Simulation summary

Compound  Symmetry  Case  Method  Remark  Volume per atom [Å³ per atom]  measured
tetragonal Sc2PN  #123  P = 4.5 GPa  PET-OMat-S (machine-learned potential)  -  14.8  -
stannite Cu2ZnSiTe4  -  -  SOGGA  -  25.7  -
BaLaMnO4  I4mm  -  PBEsol  -  13.9  -
NaLi2As  R3m  -  LDA  -  19.6  -
cubic Ti6PtSn  #200  -  PBEsol  -  16.3  -
orthorhombic PbMg2ZnSeTe3  #38  -  r2SCAN  -  27.1  -
Ag4SiGeS6  Cm  -  PBEsol  doubtful: it relaxed to a cell whose proportions differ from the given one's by over 8%  21.0  -
SrCO3  P21/m  -  LDA  -  12.5  SrCO3 (Pnma): volume 12.76 Å³/atom (diffraction)
Ta3P5  Cmcm  -  r2SCAN  doubtful: this method may have relaxed the cell to another structure than the given one  18.9  -
monoclinic Rb2ZrClI3Br2  #8  -  HISS  -  39.9  -
orthorhombic MgCd2S2Se  #44  P = 3 GPa  r2SCAN+rVV10  -  24.1  -
tetragonal LaRu2In2C  #123  -  PBEsol  -  17.9  -
cubic boron nitride  -  -1% equibiaxial strain in (111)  LDA  -  5.6  unstrained BN (F-43m): volume 5.91 Å³/atom (diffraction)
monoclinic Rb2YBiTe4  #10  -  r2SCAN  -  38.5  -
orthorhombic MgPt2Ni  #65  -  AM05  -  13.8  -
monoclinic Ca2Cd3Se4Te  #8  +1.5% strain applied along the [100] axis  HSE06  -  25.7  -
tetragonal ordered In0.5Sc0.5N  #122  -  r2SCAN  -  15.1  -
Cs2SrMg2S4  C2/m  +1.6% biaxial strain in the (001) plane  PBEsol+D3(BJ)  -  28.0  -
hexagonal tungsten(VI) sulfide  #191  -  PBEsol  -  27.3  -
rhombohedral Ga2Al2BAs5  #160  -  PBEsol  -  20.9  -
tetragonal TiRuAl2  #119  -  PBEsol  -  14.2  -
cubic Mo3Cr  #223  -  PET-OMAD-S (machine-learned potential)  -  14.5  -
orthorhombic ordered In0.25Ga0.5Al0.25Sb  #25  -  vdW-DF3-opt2  -  30.8  -
cubic perovskite barium zirconium oxide  -  -  SevenNet-0 (machine-learned potential)  -  15.4  volume 14.73 Å³/atom (diffraction)